Computed values

* hexagonal MgSn5 in P-62m, +0.75% uniaxial deformation along [0001]: r²SCAN min. optical phonon freq. at Γ (imag. as negative) 10.47 cm⁻¹
* TaNb3S8 in C2/m: GFN1-xTB (tight binding) (remark: without LO-TO splitting) top zone-centre optical mode 360 cm⁻¹
* tetragonal NbV2In in P4/mmm: r²SCAN volume per atom 16.5 Å³/atom
* orthorhombic Pt2Cu3Ag3 in Fmmm: rev-vdW-DF2 density of electronic states g(E) within roughly 0.4 eV on either side of the Fermi level 0.368 states/eV per atom
* orthorhombic zinc germanate in Cmmm, lattice fixed to that of Zn2SnO4: PBE0 calculated smallest direct gap 3.017 eV [experimental value: unstrained Zn2GeO4 (R-3): band gap = 4.68 eV]
* Cd2Zn3S2Te3 in R3m, +1.6% biaxial strain in the (0001) plane: Stillinger-Weber (force field) elastic strain energy 4.756 meV/atom, mean biaxial stress (tension positive) 1.703 GPa
* tetragonal LaSc2Ni in P4/mmm: HSE06 volume per atom 23.1 Å³/atom
* triclinic Li2CaMgBr4Cl2 in P1, +2% uniaxial deformation along [010]: r²SCAN longest Ca–neighbour distance in the first coordination sphere 2.933 Å, average strain perpendicular to the loading direction -0.567 %
* tetragonal SnSi2 in I-4m2, (001) biaxial strain, ε = -1%: GW (G0W0@r2SCAN) calculated smallest direct gap 0.826 eV
* tetragonal AgSn2 in I4/mcm, lattice fixed to that of AgIn2: HISS calculated bandgap 0.00 eV
* β-PbO in Pbcm: r2SCAN+rVV10 (remark: without LO-TO splitting) top zone-centre optical mode 443 cm⁻¹
* rhombohedral ZrPtSi2 in R-3m: r²SCAN density of electronic states g(E) within roughly 0.2 eV on either side of the Fermi level 0.183 states/eV per atom, Fermi-surface average of vF 5.777 10⁵ m/s, free-carrier plasma energy averaged over all directions 3.606 eV, ħω_p,ab 3.418 eV, c-axis unscreened plasma energy 3.956 eV, mean ρ0 × λ over crystal directions 26.63 10⁻¹⁶ Ω m²
* rhombohedral Cd2Hg2ZnS5 in R3m: MN12-L calculated smallest direct gap 0.376 eV
* trigonal BeCd2Te3 in P3m1, (0001) biaxial strain, ε = -2.4%: GLLB-SC calculated smallest direct gap 1.677 eV
* tetragonal WRhCu2 in P4/mmm: PBEsol θD from elastic constants 280.9 K
* rhombohedral Ca2Zn3Si in R-3m: PBEsol incompressibility 62 GPa
* tetragonal HfTa2W3C6 in P4mm: HSE03+SOC density of electronic states g(E) within roughly 0.4 eV on either side of the Fermi level 0.342 states/eV per atom
* triclinic GaBr2I in P-1, P = 2 GPa: TASK calculated smallest direct gap 3.681 eV
* hexagonal vanadium diphosphide in P6/mmm: GW (G0W0@PBEsol) calculated bandgap 0.00 eV
* hexagonal perovskite Ba5Ta4O15, (0001) biaxial strain, ε = +3%: HSE06 calculated bandgap 4.33 eV [experimental value: unstrained Ba5Ta4O15 (P-3m1): band gap = 3.98 eV (powder, UV-vis diffuse reflectance)]
* tetragonal Cu2PS4 in I-42m, (001) biaxial strain, ε = -1.2%: SevenNet-l3i5 (machine-learned potential) volume per atom 19.6 Å³/atom
* tetragonal MoIr2Ga in P4/mmm: PBEsol density of electronic states g(E) within roughly 0.2 eV on either side of the Fermi level 0.414 states/eV per atom, Fermi-surface average of vF 5.976 10⁵ m/s, Hill-averaged shear modulus GH 133.7 GPa, Hill-averaged Young's modulus 346.9 GPa, elastic constant C11 544.3 GPa, elastic constant C12 124.5 GPa
* HfZrAg in P4/nmm: r²SCAN crystallographic density Dx 10.05 g/cm³, mean distance to the closest neighbouring atom 2.941 Å, length of lattice vector a 3.367 Å, unit-cell edge length c 11.00 Å, Zr-site bond length averaged over the 14 nearest neighbours 3.336 Å
* Pb4SeS2Te in Cmmm: PBEsol θD from elastic constants 208.0 K